{"compound": "In3PAs2", "space_group": "Imm2", "method": "PBEsol", "K_0 [GPa]": 59}
{"compound": "zirconium titanium nickel silicide ZrTiNi2Si4", "space_group": "Pm", "method": "PET-OMat-S (machine-learned potential)", "volume per atom [Å^3/atom]": 14}
{"compound": "MgZnSn2O6", "space_group": "R3", "system": "+3.6% biaxial strain in the (0001) plane", "method": "PBEsol", "calculated bandgap energy [eV]": 1.5}
{"compound": "sodium bismuth hafnium oxide NaBiHf2O6", "space_group": "P4/mmm", "method": "PBE+U", "remark": "doubtful", "directional harmonic mean hole mass ⟨1/m_h*⟩⁻¹ [mₑ]": 1.669}
{"compound": "Sc2Ni2SnTe", "space_group": "R3m", "system": "at 3 GPa", "method": "PBEsol", "volume per atom [Å^3/atom]": 18}
{"compound": "indium gallium aluminum antimonide InGaAl2Sb4", "space_group": "Cm", "system": "-1% uniaxial deformation along [001]", "method": "HSE06@PBE", "calculated lowest direct band-gap energy E_dir [eV]": 1.080}
{"compound": "rubidium vanadium niobium oxide Rb2VNbO6", "space_group": "Fm-3m", "method": "r2SCAN", "remark": "doubtful", "m_e* [mₑ]": 0.44}
{"compound": "CuBiNCl", "space_group": "R3m", "method": "rev-vdW-DF2", "density ρ [g/cm^3]": 7.555, "mean NN distance [Å]": 2.371, "lattice parameter a [Å]": 3.537, "lattice constant c [Å]": 19.59, "mean distance between the chlorine site and the 3 closest atoms [Å]": 2.403}
{"compound": "titanium niobium nitride Ti4NbN5", "space_group": "C2/m", "method": "GFN1-xTB (tight binding)", "K_0 [GPa]": 239}
{"compound": "fcc Co", "method": "PBEsol", "C44 [GPa]": 162.4, "maximum site-projected spin moment [μ_B]": 1.612, "v_t (polycrystal) [km/s]": 3.473, "Debye characteristic temperature from elastic data [K]": 529.0, "measured": "C44 92 GPa (298 K), Debye temperature 410 K (cubic); Co (P63/mmc): transverse speed of sound 3.04 km/s; Co (cubic close-packed (fcc), nanocrystalline, Fm-3m): ordered moment 1.8 μB (film, 21.6 nm, for Co, 300 K, SQUID magnetometry)"}
{"compound": "tin zinc selenide SnZnSe2", "system": "two-dimensional structure, using the SnZnS2 cell parameters", "method": "PBEsol", "remark": "doubtful", "CBM depth below vacuum [eV]": 3.9}
{"compound": "manganese iron oxide Mn2FeO3", "space_group": "P2/m", "method": "PBE", "volume per atom [Å^3/atom]": 11}
{"compound": "Cd3SSe2", "space_group": "Imm2", "method": "PET-MAD-S 1.6 (machine-learned potential)", "ΔE_f [eV/atom]": -0.8}
{"compound": "rubidium zirconium bromide RbZrBr3", "space_group": "P63/mmc", "method": "PBEsol", "volume per atom [Å^3/atom]": 30}
{"compound": "Sn3Ge8Si3", "space_group": "Cm", "method": "PBE", "volume per atom [Å^3/atom]": 25}
{"compound": "ruthenium palladium nickel germanide RuPdNi2Ge4", "space_group": "Pm", "system": "biaxially strained by +0.75% in the (100) plane", "method": "PBE", "longest Ru–neighbour distance in the first coordination sphere [Å]": 2.575, "lattice strain perpendicular to the (100) planes [%]": -0.888}